{"compound": "PtI2Br2", "space_group": "Cmmm, #65", "method": "rev-vdW-DF2", "volumetric mass density [g cm⁻³]": 6.75, "E_hull (compound itself excluded from the hull) [meV per atom]": -14}
{"compound": "CsPCl6", "space_group": "R-3, #148", "method": "DFT-LDA", "TD-DFT optical penetration depth δp at λ = 30.4 nm [nm]": 197.4, "TD-DFT optical penetration depth δp at λ = 58.4 nm [nm]": 10.0, "TDDFT reflectance at 30.4 nm [%]": 0.43, "TDDFT reflectance at 58.4 nm [%]": 11.6, "1/e absorption depth at 30.4 nm normalised to that at 58.4 nm": 19.8}
{"compound": "AlCoBi2O6", "space_group": "R3, #146", "method": "r²SCAN+U", "shear modulus μ [GPa]": 83, "modulus of elasticity [GPa]": 210}
{"compound": "PbPtMg", "space_group": "F-43m, #216", "method": "r²SCAN+rVV10, from the optical spectrum", "ωp,intra [eV]": 6.83}
{"compound": "LiCsO", "space_group": "Pnma, #62", "method": "DFT (r2SCAN)", "magnetic moment [μ_B/atom]": 0.0}
{"compound": "Th2PON", "space_group": "I-4m2, #119", "method": "DFT (r2SCAN)", "me* [m_e]": 0.49}
{"compound": "Sn2Sr", "space_group": "Imma, #74", "method": "DFT (PBEsol)", "ωln [meV]": 7.6, "λL (clean limit) [nm]": 76, "ξ0 (clean limit) [nm]": 151, "Fermi-surface variation of the superconducting energy gap Δ [%]": 44, "twice the first moment of the Eliashberg function α²F(ω) [meV²]": 70}
{"compound": "ZnNa2Ge5", "space_group": "I-42d, #122", "method": "DFT (r2SCAN)", "magnetic moment [μ_B/atom]": 0.0}
{"compound": "CrLaSrS4", "space_group": "I4mm, #107", "method": "r²SCAN+rVV10", "magnetic moment [μ_B/atom]": 0.0}
{"compound": "Cd2HgMg2Li", "space_group": "Pmma, #51", "method": "DFT (PBEsol)", "volumetric mass density [g cm⁻³]": 6.78, "D(EF) [per eV per atom]": 0.29}
{"compound": "SrCaO4", "space_group": "I41/amd, #141", "method": "hybrid DFT (HSE06)", "enthalpy of formation [eV per atom]": -1.9}
{"compound": "AlSrB4", "space_group": "P6/mmm, #191", "method": "DFT (r2SCAN)", "solar absorptance αs (flat surface) [%]": 51, "Q_LSP (−ε′/ε″) at 532 nm": 0.00, "reflectance at 532 nm [%]": 42, "visible light transmission (VLT) at 10 nm film thickness [%]": 40, "ΔR between polarizations at 532 nm [points]": 18}
{"compound": "ScF3", "space_group": "P4/mbm, #127", "method": "DFT (r2SCAN)", "mean atomic volume [Å³ per atom]": 16, "experiment": "ScF3 (Pm-3m): volume 16.15 Å³/atom (300 K, diffraction)"}
{"compound": "Lu2H2OI2", "space_group": "P3m1", "method": "r²SCAN+D3", "mean atomic volume [Å³ per atom]": 19}
{"compound": "Zn5CuLi3", "space_group": "P-3m1, #164", "method": "DFT (r2SCAN)", "theoretical electronic band gap [eV]": 0.0}
{"compound": "ZnCu2", "space_group": "Immm, #71", "method": "DFT (r2SCAN)", "mean atomic volume [Å³ per atom]": 12}
{"compound": "Pt2GaAl3", "space_group": "Immm", "method": "r²SCAN+rVV10", "volumetric mass density [g cm⁻³]": 8.75, "E_hull (compound itself excluded from the hull) [meV per atom]": 76, "cohesive energy of the solid [eV per atom]": 5.22, "D(EF) [per eV per atom]": 0.31}
{"compound": "CaTaN2", "space_group": "R-3m", "method": "PBEsol with the coupling to phonons", "Sommerfeld coefficient [mJ/(mol K²)]": 5.36}
{"compound": "CrLi2O3", "space_group": "C2/m, #12", "method": "hybrid DFT (HSE06)", "theoretical electronic band gap [eV]": 2.6}
{"compound": "PtK3C2", "space_group": "P-31m, #162", "method": "DFT (r2SCAN)", "magnetic moment [μ_B/atom]": 0.0}
{"compound": "AuAlGe", "space_group": "F-43m", "method": "a learned potential, on a structure that the potential relaxed and DFT didn't", "V_MLIP (MLIP-relaxed geometry, not DFT-relaxed) [Å³ per atom]": 18.50, "MLIP formation energy (MLIP-relaxed structure, no DFT relaxation) [eV per atom]": -0.121, "energy relative to competing phases from a machine-learning potential, on a geometry optimized with the potential but not with DFT [meV per atom]": 138}
{"compound": "Na5Bi4", "space_group": "Immm", "method": "r²SCAN+rVV10", "enthalpy of formation [eV per atom]": -0.4}
{"compound": "Be2AuCu", "space_group": "Fm-3m, #225", "method": "DFT (r2SCAN)", "volumetric mass density [g cm⁻³]": 10.34, "E_hull (compound itself excluded from the hull) [meV per atom]": 15, "cohesive energy of the solid [eV per atom]": 3.86, "D(EF) [per eV per atom]": 0.23}
{"compound": "Ba2SiSe3F2", "space_group": "Pnma, #62", "method": "DFT (r2SCAN)", "mean atomic volume [Å³ per atom]": 24}